Calculated properties

| Compound | Symmetry | System | Theory | Remark | Calculated band gap [eV] | expt. |
|---|---|---|---|---|---|---|
| TiGe2O6 | No. 21 | - | AM05 | - | 3.87 | - |
| vacancy-ordered double perovskite Cs2TeCl6 | Fm-3m | at 3 GPa | GW (G0W0@PBE) | - | 3.63 | Cs2TeCl6 (Fm-3m) at ambient pressure: optical gap 2.51 eV (powder, optical absorption edge) |
| CuPt-ordered InGaP2 | R3m | +3% biaxial strain in the (0001) plane | HSE06@PBE | - | 0.99 | unstrained Ga0.5In0.5P (CuPt-ordered, R3m): band gap 1.85 eV (298 K, ordered alloy, smallest gap observed) |
| Ge3Si3N8 | No. 174 | - | HSE06@PBE | - | 4.50 | - |
| SnGeN2 | No. 46 | +1.5% biaxial strain in the (001) plane, other dimensions held | PBEsol | - | 0.70 | - |
| VAgTe2 | No. 166 | - | LDA (VWN) | not the ground state | 0.00 | - |
| L10 GaTi | - | - | WC | - | 0.00 | - |
| FeCoPdAu | Pmmm | +3% shear strain between [001] and [100] | PBEsol | - | 0.00 | - |
| Sn2Cu3Co3 | No. 38 | -1.5% biaxial strain in the (001) plane | PBEsol | - | 0.00 | - |
| Al5InP2As4 | No. 25 | +2.4% biaxial strain in the (010) plane, other dimensions held | HSE06@PBE | - | 1.91 | - |
| zirconium titanate (ZrTiO4) | No. 11 | - | HSE06 | - | 4.57 | ZrTiO4 (alloy, Pbcn): band gap 3.65 eV (diffuse reflectance at room temperature) |
| Ruddlesden–Popper Ti2Sr3O7 | - | +2% biaxial strain in the (001) plane, other dimensions held | PBE | - | 1.80 | unstrained Ti2Sr3O7 (I4/mmm): band gap 3.44 eV (powder, 295 K, diffuse reflectance) |
| scandium monotelluride (ScTe) | No. 194 | +1.5% uniaxial strain along [11-20] | PBEsol | - | 0.00 | - |
| P4As | No. 139 | - | WC | - | 0.00 | - |
| InSc2N3 | No. 164 | at 3 GPa | PBE | - | 1.03 | - |
| Ni8CO | No. 123 | no spin | HSE03 | - | 0.00 | - |